Calculated properties

Calculations on TiCu3 (P4/mmm) with DFT (r2SCAN) (remark: doubtful) yield a volume per atom of 13.1 Å3/atom. Calculations on InAlMo2O8 (P-3m1) with DFT (r2SCAN) yield a volume per atom of 16.2 Å3/atom. Calculations on NaLaLi2Cl6 (R3) with DFT (r2SCAN) yield a volume per atom of 24.0 Å3/atom. Calculations on SrRh2GeP (I4mm) with hybrid DFT (HSE06) yield a volume per atom of 17.9 Å3/atom. With HSE03, we obtain for IrCo2AlGa2 (I4mm) (remark: doubtful) a volume per atom of 12.7 Å3/atom. When Li2O (Fm-3m) is measured, the volume is 8.26 Å³/atom (diffraction). Calculations on anticotunnite Li2O with PET-MAD-S 1.6 (machine-learned potential) yield a volume per atom of 7.6 Å3/atom. Calculations on CaPbF4 (P4/mmm) with DFT-PBEsol yield a volume per atom of 15.2 Å3/atom. With hybrid DFT (HSE06), we obtain for Sc3CoAl3Si2 (P-62m) a volume per atom of 16.4 Å3/atom. In experiments on MgTiO3 (R-3), the volume is 10.26 Å³/atom (diffraction). With MACE-MPA-0 (machine-learned potential), we obtain for geikielite (MgTiO3) a volume per atom of 10.6 Å3/atom. With r2SCAN+SOC, we obtain for CsRb2Na3As2 (R-3m) a volume per atom of 38.2 Å3/atom. Calculations on TiTaNb (I4mm) with DFT (LDA) yield a volume per atom of 16.8 Å3/atom. With DFT (r2SCAN), we obtain for Mg5CdIr4Ag2 (I4/mmm) a volume per atom of 16.0 Å3/atom. With vdW-DF2, we obtain for Ba2LaTaO6 (C2/m) ((001)-plane biaxial strain: -1%) a volume per atom of 17.2 Å3/atom. Experimentally, unstrained AgAlO2 (P63/mmc) has a volume of 11.09 Å³/atom (diffraction). Calculations on α-AgAlO2 ((0001)-plane biaxial strain: -0.8%) with OFR2 yield a volume per atom of 10.8 Å3/atom. Calculations on Nb3CrC4 (Pm-3m) ((001)-plane biaxial strain: -1%) with MS1 yield a volume per atom of 10.6 Å3/atom. With hybrid DFT (HSE06), we obtain for Ni3AgN (Pm-3m) ((001)-plane biaxial strain: +3%) (remark: doubtful) a volume per atom of 11.6 Å3/atom. Calculations on La2AlSbTe6 (Cm) with r2SCAN+D3(BJ)-ATM yield a volume per atom of 36.3 Å3/atom. In the lab, TiO2 (P42/mnm) shows a volume of 10.39 Å³/atom (diffraction). With hybrid DFT (HSE06), we obtain for TiO2 (Pna21) a volume per atom of 23.9 Å3/atom. Calculations on HgZnCd2Te4 (Pmm2) with DFT (r2SCAN) yield a volume per atom of 33.5 Å3/atom. Calculations on WTiSe3Te (P3m1) ((0001)-plane biaxial strain: -1.5%) with HSE06+D3(BJ) yield a volume per atom of 20.0 Å3/atom. Calculations on Ti6GaAs2 (P-62m) with DFT (r2SCAN) yield a volume per atom of 16.1 Å3/atom. Calculations on Sb2Al2N3P (P3m1) with rMS-RPBEl yield a volume per atom of 15.6 Å3/atom. Calculations on BaPbGe2O6 (Fm-3m) with MACE-MPA-0 (machine-learned potential) yield a volume per atom of 12.3 Å3/atom. Calculations on LaEr2Al (P4/mmm) with DFT (r2SCAN) yield a volume per atom of 28.7 Å3/atom. With WC, we obtain for InAl2P3 (P3m1) a volume per atom of 22.0 Å3/atom. Calculations on Al2ScPd3 (P4/mmm) with WC yield a volume per atom of 15.2 Å3/atom. With MACE-MPA-0 (machine-learned potential), we obtain for NbAgNi4 (F-43m) a volume per atom of 12.9 Å3/atom. Calculations on Ti3AlC2 MAX phase with HISS yield a volume per atom of 12.4 Å3/atom. With SevenNet-l3i5 (machine-learned potential), we obtain for ordered Ta1.75Nb0.25Mo (I4/mmm) a volume per atom of 17.4 Å3/atom. With OFR2, we obtain for RbLiSnCl6 (P312) a volume per atom of 28.9 Å3/atom. With DFT-PBEsol, we obtain for RuPtO4 (Cmmm) (at 2 GPa) a volume per atom of 10.5 Å3/atom. Calculations on Pb2HgSn2S5 (R-3m) with hybrid DFT (HSE06) yield a volume per atom of 24.5 Å3/atom.